Simulation summary

- NdNi₄Ga₆ (P6̄m2): r2SCAN compression modulus 129 GPa
- (101̄) Ta₁₁Al₄ surface (P2/m): r2SCAN (remark: on the Ta3Al side of (10−1), next to Ta) r2SCAN activation energy for dissociation of adsorbed H₂ 0.00 eV, r²SCAN co-adsorption energy of adjacent H₂ fragments -2.16 eV
- Zr₂AuZn₁₆ (R3m): r2SCAN compression modulus 115 GPa
- cubic quadruple perovskite CdMn₇O₁₂: r2SCAN maximum local magnetic moment 3.36 Bohr magnetons, modulus of the electron spin polarization P(EF) 100 %
- Y3Cu2Ga (P-3m1): r2SCAN cell volume per atom 21.6 Å³ per atom
- YHfN₂ (R3̄m): r2SCAN crystal density 9.49 g cm⁻³, energy above the lowest-energy combination of other phases 42 meV/atom, cohesion energy 6.95 eV atom⁻¹, Fermi-level density of states 0.19 per eV per atom
- (100) Y₃GaO surface (Pnma): r2SCAN (remark: on (100), next to Y) r²SCAN co-adsorption energy of adjacent H₂ fragments -2.03 eV
- YSbSe₃ (Pnma): r2SCAN+rVV10 magnetization M 0.00 μB per atom
- RbScS₂ (R3̄m): r2SCAN cell volume per atom 24.3 Å³ per atom [experiment: volume 23.98 Å³/atom (293 K, diffraction)]
- PbGe2I6 (R-3): r2SCAN+rVV10 shear modulus 9 GPa, Young's modulus (Y) 23 GPa
- InSbSe (Pnma): HSE06 with spin-orbit coupling where it matters, averaged at 300 K, over all directions direction-averaged hole mass from HSE06 0.53 m_e
- Ag₂HgGeTeSe₃ (P1): an optimally tuned hybrid (PBE-based) optimally tuned αSR 28.2 %, position variance ⟨r²⟩ − ⟨r⟩² of the tuning Wannier function 2.88 Å²
- AgHg2InTe4 (I-42m), (001) surface: r2SCAN+rVV10 valence band maximum below the vacuum level 5.27 eV
- (111) Fe₅Ir surface (Cmmm): r2SCAN specific surface energy 2.58 J/m²
- Hf₂Ni₂Sn (P4₂/mnm): r2SCAN compression modulus 155 GPa
- orthorhombic indium monosulfide (Pnnm): r2SCAN+rVV10 crystal density 5.15 g cm⁻³, cohesion energy 3.57 eV atom⁻¹ [experiment: density 5.18 g/cm³]